First-principles data

Calculations on V₄Pd (space group Fmmm, No. 69) with SG4 (remark: doubtful: it includes the strain energy of another functional's geometry) yield a formation energy of -0.1 eV per atom. With r2SCAN meta-GGA, we obtain for Li₃WO₃F₃ (space group R3, No. 146) a formation energy of -2.8 eV per atom. With HSE06 hybrid DFT, we obtain for Mg₃PdAl₃Ge₂ (space group P-62m, No. 189) (remark: doubtful: it includes the strain energy of another functional's geometry) a formation energy of -0.4 eV per atom. With vdW-DF3-opt2, we obtain for CaSn₃Se₄ (space group Pm-3m, No. 221) a formation energy of -0.9 eV per atom. With OFR2, we obtain for Pd₃AsSe (space group C2/m, No. 12) (remark: doubtful: it includes the strain energy of another functional's geometry) a formation energy of -0.3 eV per atom. With PET-OMAD-S (machine-learned potential), we obtain for InGaSe₃ (space group Cc, No. 9) a formation energy of -0.5 eV per atom. Calculations on A15 Nb₃Te with rSCAN (remark: doubtful: it includes the strain energy of another functional's geometry) yield a formation energy of -0.2 eV per atom. Calculations on HfTaNb₄N₆ (space group P-6m2, No. 187) with DFT-LDA yield a formation energy of -1.9 eV per atom. With TM, we obtain for TiIr₂ (space group Cmmm, No. 65) a formation energy of -0.8 eV per atom. Calculations on dibarium silicide (Ba₂Si) (space group Pnma, No. 62) with r2SCAN meta-GGA yield a formation energy of -0.4 eV per atom. In the lab, Ba2Si (Pnma) shows a formation enthalpy of -107 kJ/mol (powder, Knudsen effusion vapour pressures). Calculations on Au₂CuSn (space group R3m, No. 160) with TM (remark: doubtful: it includes the strain energy of another functional's geometry) yield a formation energy of 0.0 eV per atom. With PBEsol+D3(BJ), we obtain for Ag2SbF8 (space group C2/m) (remark: doubtful: it includes the strain energy of another functional's geometry) a formation energy of -1.7 eV per atom. With r2SCAN meta-GGA, we obtain for iron trialuminide (FeAl₃) (space group P4₂/mnm, No. 136) a formation energy of -0.2 eV per atom. As measured, FeAl3 (C2/m) has a formation enthalpy of -25 kcal/mol (298 K). Calculations on In₂Al₃P₂As₃ (space group C2, No. 5) with vdW-DF (remark: doubtful: it includes the strain energy of another functional's geometry) yield a formation energy of -0.5 eV per atom. Calculations on Zr₄TiC₄N (space group Imm2, No. 44) with r2SCAN meta-GGA yield a formation energy of -1.3 eV per atom. Calculations on PdCu₅Ag₃ (space group Imm2, No. 44) with optB86b-vdW (remark: doubtful: it includes the strain energy of another functional's geometry) yield a formation energy of 0.0 eV per atom.